With rev-vdW-DF2, we obtain for Pb2SbNbO6 (space group Pmm2) a formation energy of -1.81 eV/atom.
Calculations on ordered NiIn0.5Al0.5 (space group P4/mmm) with LDA yield an electronic DOS in a window of about ±0.2 eV centered on the Fermi energy of 0.418 states/eV per atom and a mean Fermi speed of 7.247 10⁵ m/s.
With SevenNet-l3i5 (machine-learned potential), we obtain for PtNi3Ge2Si2 (space group Pm) a lowest zone-centre optic mode frequency (negative when imaginary) of 83.94 1/cm.
With PBE, we obtain for antiperovskite Fe3RhN (space group Pm-3m) (-1% biaxial strain in the (001) plane) a largest atomic spin magnetic moment of 2.522 Bohr magnetons, a strain energy of 2.491 meV/atom and an avg. in-plane stress (+ = tension) of -3.665 GPa.
With r²SCAN, we obtain for ordered Ta1.5Nb0.5C (space group Pm) a calculated bandgap of 0.00 eV.
With GW (G₀W₀@PBEsol), we obtain for BN (space group Fmm2) (-3% uniaxial strain along [001], other dimensions held) a calculated direct band gap of 6.390 eV. Experiment gives BN (hexagonal (h-BN), P63/mmc) a smallest direct gap of 6.4 eV (film, 300 K, photocurrent spectroscopy).
With PBE, we obtain for NaAlTe2 (space group I4/mcm) an atomic volume of 30.2 Å^3/atom.
Calculations on TaSTe (space group F-43m) (on the lattice of ReSTe) with PBE (remark: without LO-TO splitting) yield a highest-frequency Γ mode without LO–TO splitting of 393 1/cm.
With MACE-MPA-0+D3(BJ) (machine-learned potential), we obtain for NaBa4Sb3O (space group I4/mcm) a C44 of 21.21 GPa, a νH of 0.246, a longitudinal sound speed in the polycrystalline material of 3.189 km s⁻¹, a polycrystalline transverse sound velocity of 1.851 km s⁻¹ and a Debye characteristic temperature from elastic data of 189.9 K.
Calculations on AlB3N4 (space group Imm2) (at 3 GPa) with GFN1-xTB (tight binding) (remark: doubtful) yield a hole effective mass mh* harmonically averaged over directions of 1.336 m₀.
Calculations on cubic La2O3 (space group Ia-3) (+1.6% biaxial strain in the (111) plane) with PBEsol yield a lowest zone-centre optic mode frequency (negative when imaginary) of 76.58 1/cm, a relative permittivity εr (electronic contribution, averaged over directions) of 4.324, a long-wavelength index of refraction (isotropic average) of 2.079 and a Δn (ne − no) of 0.011. When unstrained La2O3 (P-3m1) is measured, the electronic permittivity is 4 (from refractive index squared). When unstrained La2O3 (phase not stated) is measured, the refractive index is 1.88 (at 525 nm, approximate, for 500-550 nm).
Calculations on CrSi2 (space group P6422) (at 3 GPa) with GW (G₀W₀@PBE) yield a calculated direct band gap of 0.670 eV. Experiment gives CrSi2 (P6222) at ambient pressure a smallest direct gap of 0.67 eV (optical absorption).
Calculations on Cu2Cr3O7 (space group P21/m) with PBE+U yield a net magnetic moment μ of 0.50 μ_B/atom.
With PBEsol, we obtain for HgMg2Te3 (space group P3m1) a hole effective mass mh* harmonically averaged over directions of 0.148 m₀, a GH of 12.31 GPa, an E_VRH of 33.34 GPa, a C11 of 59.34 GPa and a C12 of 30.65 GPa.
With vdW-DF, we obtain for WAsBr (space group P-6m2) (on the lattice of WPBr) an electronic DOS in a window of about ±0.2 eV centered on the Fermi energy of 0.801 states/eV per atom.
With PBE, we obtain for ScRuGe2 (space group Fm-3m) a formation energy of -0.39 eV/atom.
With PW91, we obtain for FeAlNSb (space group P3m1) an electronic DOS in a window of about ±0.2 eV centered on the Fermi energy of 0.563 states/eV per atom and a mean Fermi speed of 5.032 10⁵ m/s.
With PBEsol, we obtain for K2NiO2 (space group I4/mmm) (-3.6% biaxial strain in the (001) plane) an atomic volume of 18.4 Å^3/atom. As measured, unstrained K2NiO2 (I4/mmm) has a volume of 20.06 Å³/atom (diffraction).
Calculations on zeta-Nb4C3 (-1.5% uniaxial strain along [11-20], other dimensions held) with MEAM (force field) yield a strain energy of 4.132 meV/atom and a σ (uniaxial, tension positive) of -6.906 GPa.
With LAK, we obtain for AuSbO2 (space group P3m1) (remark: doubtful) a CBM effective mass of 0.98 m₀.
Calculations on PbBr2 (space group Cmce) with LDA (remark: doubtful: a label or description may not fit the structure that was computed) yield an atomic volume of 33.0 Å^3/atom. When PbBr2 (Pnma) is measured, the volume is 30.34 Å³/atom (diffraction).
Calculations on CsLaCl4 (space group R-3m) (at 6 GPa) with PBEsol yield a lowest zone-centre optic mode frequency (negative when imaginary) of 51.11 1/cm.
Calculations on HfNbSe4 (space group P2/m) (at 3 GPa) with r²SCAN+D3(BJ) yield a longest Se bond length in the first coordination shell of 2.631 Å and a ΔV/V of -6.417 %.
With HSE06, we obtain for CdHgZnS3 (space group P3m1) a calculated direct band gap of 1.607 eV.